| crystal | symmetry | system | theory | remark | V/N [Å³ per atom] | measured |
|---|---|---|---|---|---|---|
| Li₂Ba₂AsBi | Pmma, #51 | - | PET-OMAD-S (machine-learned potential) | - | 29 | - |
| Ga2InP3 | P3m1 | - | DFT-PBEsol | - | 22 | - |
| Cu3Au-type Pt₃Mn | - | spins parallel | DFT-PBEsol | - | 15 | Pt3Mn (Pm-3m): volume 14.83 Å³/atom (diffraction) |
| FeRb₂Br₅ | I4mm, #107 | - | PBE0-1/3 | not the ground state | 38 | - |
| Cu5GaAl4 | P4/mmm | - | PET-OMat-S (machine-learned potential) | - | 13 | - |
| BaHSeBr | P63mc | - | DFT-HSE06 | - | 31 | - |
| Fe₂YGe₂ | I4/mmm, #139 | - | DFT-r2SCAN | doubtful: it relaxed to a cell whose proportions differ from the given one's by over 8% | 17 | - |
| La2CI2 | P-3m1 | - | rev-vdW-DF2 | - | 31 | - |
| cubic GeTe | - | at 8 GPa | optB86b-vdW | - | 24 | GeTe (Fm-3m) at ambient pressure: volume 26.81 Å³/atom (diffraction) |
| RhFeBaO₆ | P312, #149 | at 1.5 GPa | DFT-PBEsol | doubtful | 14 | - |
| Al₆MoTi | Cmme, #67 | at 8 GPa | optPBE-vdW | - | 15 | - |
| Si2HCl5 | P21/c | at 1.5 GPa | r2SCAN+D3(BJ) | - | 23 | - |
| Pb₄Zn₂I₁₁Br | Pm, #6 | - | r2SCAN+rVV10 | - | 40 | - |
| ZnHg₂SnTe₄ | P4̄m2, #115 | - | r2SCAN+rVV10+SOC | - | 35 | - |
| Na7Ag5Sb4O16 | P2 | - | DFT-r2SCAN | - | 13 | - |
| Pd₁₁Zr₉ | I4/m, #87 | - | EAM (force field) | - | 19 | - |
| Li3VO4 | P2/c | - | PET-MAD-S 1.6+D3(BJ) (machine-learned potential) | - | 8 | Li3VO4 (Pmn21): volume 10.65 Å³/atom (diffraction) |
| AgInTe2 | I-42d | - | r2SCAN+D3(BJ)-ATM | - | 34 | volume 33.02 Å³/atom (diffraction) |
| Al₄InIr₅ | P4/mmm, #123 | - | r2SCAN-L | - | 14 | - |
| NaCs₃Te₄ | Immm, #71 | -1.6% uniaxial strain along [001] | DFT-PBEsol | - | 47 | - |
| MgHg₂PbTe₄ | R3m, #160 | - | PET-OMAD-S+D3(BJ) (machine-learned potential) | - | 36 | - |
| tetradymite-type Bi₂Te₂Se | - | +3% uniaxial strain along [11-20] | rVV10 | - | 34 | - |
| SnRhHf | Pnma, #62 | - | r2SCAN+rVV10 | - | 19 | - |
| AlIn₅N₃P₃ | P3m1, #156 | - | DFT-r2SCAN | - | 19 | - |
| ZnHg₂S₃ | P3̄m1, #164 | - | DFT-PBEsol | - | 19 | - |
| Hg₂PbMg₂Te₅ | R3m, #160 | - | DFT-r2SCAN | - | 37 | - |
| AlV₂ | I4/mcm, #140 | - | SOGGA | - | 14 | - |
| AgCa₂LiCl₆ | R3, #146 | at 0.5 GPa | DFT-r2SCAN | - | 24 | - |
| SnSc₃C₂ | P6₃/mmc, #194 | - | DFT-r2SCAN | - | 17 | - |
| ZrPbO₃ | P4mm, #99 | - | PET-OMAD-S (machine-learned potential) | - | 14 | ZrPbO3 (Pbam): volume 14.25 Å³/atom (300 K, diffraction) |
| Zr₂TaSe₄Te₂ | P3m1, #156 | - | rev-vdW-DF2 | - | 27 | - |
| γ′-Co₃Ta | - | - | DFT-r2SCAN | - | 12 | volume 12.36 Å³/atom (diffraction) |